First-principles data

Crystal	Symmetry	System	Method	Remark	Calculated E_gap [eV]	lab value
ordered Sc0.25In0.75N	Cm, No. 8	-	DD-RSH-CAM with spin-orbit coupling	-	1.80	-
scheelite-type LuVO4	I41/a, No. 88	-	HSE06	-	4.33	LuVO4 (I41/amd): optical gap 3.76 eV (at an unstated temperature, by optical absorption, on a single crystal)
NaY(SO4)2	C2/m, No. 12	-	HSE06	-	7.08	-
alpha-NaVO3	C2/c, No. 15	-	GW (G0W0@r2SCAN)	-	5.88	band gap 3.1 eV (powder, 295 K, diffuse reflectance)
Sr2Mn2O5	Pbam, No. 55	-	HSE06	-	3.14	-
Ba4GeP4	P-43n, No. 218	-	r2SCAN+rVV10	-	1.24	-
Mg2ZnSe2S	Cc, No. 9	-	HSE06	-	3.45	-
MoRuP	Pnma	-	r2SCAN+rVV10	-	0.00	band gap 0 eV (a metal, no gap)
BaZn2(BO3)2	P212121, No. 19	-	HSE06	-	5.14	-
Mg(IO3)2	P21, No. 4	-	HSE06	-	5.03	-
Zn16O15Te	Cm, No. 8	-	B3LYP	-	1.97	-
YNiBC	P4/nmm, No. 129	-	r2SCAN	-	0.00	band gap 0 eV (a metal, no gap)
Li3ScBr6	C2	-	HSE06	-	4.53	-
ScAsTe	Pnma, No. 62	-	r2SCANh	-	0.56	-
HoIr	Pm-3m	-	r2SCAN	4f levels left out	0.00	-
SrCa2WN4	Pbca, No. 61	-	HSE06	-	3.71	-
In2SnTe4	I-4, No. 82	-	HSE06	-	0.70	-
CaVSiO5	P21/c, No. 14	-	r2SCANh	-	2.03	-
TlNbO4	P2/c, No. 13	-	G0W0 with spin-orbit coupling	-	3.55	-
CuCdF4	I4/mcm, No. 140	-	HSE06	-	5.46	-
ordered Hf0.375Zr0.625N	R-3m, No. 166	-	LDA	-	0.00	-
HfTe4	P4/mcc, No. 124	-	HSE06 with spin-orbit coupling	-	0.00	-
Ba9Ca17PdO27	Cm, No. 8	spin polarization neglected	r2SCAN0	-	3.98	-
Sr3GeN3	R-3, No. 148	-	evGW0	-	0.97	-